With PBEsol, we obtain for MoPt4 [R-3m] a volume of 15 Å³ per atom.
With rev-vdW-DF2, we obtain for Mg3CdSn2S6 [P4mm] a volume of 24 Å³ per atom.
With r2SCAN, we obtain for CsNbO3 [R3m] a volume of 15 Å³ per atom. As measured, CsNbO3 (P21/c) has a volume of 18.67 Å³/atom (diffraction).
Calculations on NiGe4 [P3121] with PBEsol yield a volume of 16 Å³ per atom.
Calculations on BaNiC2O6 [R-3m] with MACE-MPA-0 (machine-learned potential) (remark: not the ground state) yield a volume of 13 Å³ per atom.
Calculations on C32H22Br2O2 [P-1] (external pressure of 2 GPa) with HSE06+D3(BJ) yield a volume of 9 Å³ per atom. In the lab, C32H22Br2O2 (P-1) at ambient pressure shows a volume of 10.48 Å³/atom (153 K, diffraction).
Calculations on Mg2HgBeTe4 [P3m1] with PBEsol yield a volume of 31 Å³ per atom.
Calculations on Cs4Cu2PBi [Amm2] with MACE-MPA-0 (machine-learned potential) yield a volume of 38 Å³ per atom.
Calculations on Ba2PtIrSb2 [P-6m2] with MACE-MPA-0 (machine-learned potential) yield a volume of 30 Å³ per atom.
Calculations on ordered In0.8Ga0.2N [I4/m] (uniaxially strained by +1.6% along [100]) with GFN1-xTB (tight binding) yield a volume of 14 Å³ per atom.
Calculations on SiCl2F3I [Cmce] with HSE06+D3 (remark: doubtful: it relaxed to a cell whose proportions differ from the given one's by over 8%) yield a volume of 24 Å³ per atom.
With PBEsol, we obtain for Be2Zn5S7 [R3m] a volume of 18 Å³ per atom.
With PBEsol, we obtain for BaInO3 [Pm-3m] a volume of 15 Å³ per atom.
Calculations on BTe [Fmm2] with rev-vdW-DF2 yield a volume of 21 Å³ per atom.
With TM, we obtain for TaMn4Au [F-43m] a volume of 13 Å³ per atom.
With PBEsol, we obtain for YCoIn5 [P4/mmm] (+1.6% uniaxial strain along [001]) a volume of 21 Å³ per atom.
Calculations on ordered Mg0.2Cd0.8O [I4/m] (uniaxially strained by -1% along [100]) with MACE-MPA-0 (machine-learned potential) yield a volume of 13 Å³ per atom.
Calculations on rock-salt NaCl [Fm-3m] (+2.25% biaxial strain in the (110) plane) with LDA yield a volume of 21 Å³ per atom. Measurements on unstrained NaCl (Fm-3m) find a volume of 22.43 Å³/atom (298 K, diffraction).
Calculations on NbMnGa [P63/mmc] with PBEsol yield a volume of 14 Å³ per atom.
With HSE06, we obtain for Cd3Hg2ZnTe6 [P3m1] ((0001) in-plane biaxial strain of +0.8%) a volume of 35 Å³ per atom.
With r2SCAN, we obtain for Ti3Pd5 [P4/mmm] (uniaxially strained by -1.2% along [100]) a volume of 15 Å³ per atom.
Calculations on YTaO4 [P21] with SevenNet-0+D3(BJ) (machine-learned potential) yield a volume of 12 Å³ per atom. Experimentally, YTaO4 (P2/c) has a volume of 12.21 Å³/atom (diffraction).
Calculations on FeTi2Si2 [C2/m] (-1% biaxial strain in the (001) plane) with PET-OMat-S (machine-learned potential) yield a volume of 14 Å³ per atom.
Calculations on Ga5Al3Se7S [P3m1] (external pressure of 2 GPa) with r²SCAN+D3(BJ) yield a volume of 23 Å³ per atom.
With PBEsol+U, we obtain for KCuGaF6 [C2] a volume of 15 Å³ per atom. As measured, KCuGaF6 (P21/c) has a volume of 13.52 Å³/atom (diffraction).
Calculations on Mg3Cu3P4 [P-43m] with PBEsol yield a volume of 17 Å³ per atom.
With r2SCAN, we obtain for reidite (ZrSiO4) [I41/a] (external pressure of 12 GPa) a volume of 9 Å³ per atom. In experiments on ZrSiO4 (I41/a) at ambient pressure, the volume is 10.09 Å³/atom (diffraction).
With r2SCAN, we obtain for orthorhombic CsPbBr3 (uniaxially strained by -1.6% along [010]) a volume of 38 Å³ per atom. Experimentally, unstrained CsPbBr3 (Pnma) has a volume of 39.83 Å³/atom (diffraction).
Calculations on TiTaNiCu2 [P4/nmm] (-1.2% biaxial strain in the (110) plane) with PBEsol yield a volume of 13 Å³ per atom.
With r2SCAN, we obtain for Nb5C4N [R-3m] a volume of 11 Å³ per atom.
Calculations on ordered Mo0.5W0.5N2 [P-6m2] ((11-20) in-plane biaxial strain of +1%) with CHGNet 0.3.0 (machine-learned potential) yield a volume of 10 Å³ per atom.
With PET-OMAD-S (machine-learned potential), we obtain for TiAl2 [Pmmn] a volume of 16 Å³ per atom. When TiAl2 (Cmmm) is measured, the volume is 16.09 Å³/atom (diffraction).